Computed values

r2SCAN predicts that Ti4Nb2O13 in C2/c has a cell volume per atom of 11.0 A^3/atom.

r2SCAN+rVV10 gives KVO₂F₂ in P2₁ (no spin) a cell volume per atom of 14.7 A^3/atom.

r2SCAN+rVV10 gives Nb₃S₄ in P6₃/m a cell volume per atom of 19.3 A^3/atom.

r2SCAN gives Ir₆GeP₂ in P3̄m1 a cell volume per atom of 14.7 A^3/atom.

When Pt2Si (I4/mmm) is measured, the volume is 15.49 Å³/atom (diffraction). r2SCAN predicts that diplatinum silicide (Pt₂Si) in Fm3̄m has a cell volume per atom of 15.4 A^3/atom.

r2SCAN+D4 predicts that YSeCl in Pmmn has a cell volume per atom of 28.9 A^3/atom.

r2SCAN+rVV10 predicts that Ba₂HfTe₂Se₂ in Pbam has a cell volume per atom of 34.0 A^3/atom.

Measurements on TlSbS2 (P-1) find a volume of 26.66 Å³/atom (diffraction). HSE06 predicts that thallium antimony sulfide (TlSbS₂) in P2₁/m has a cell volume per atom of 27.2 A^3/atom.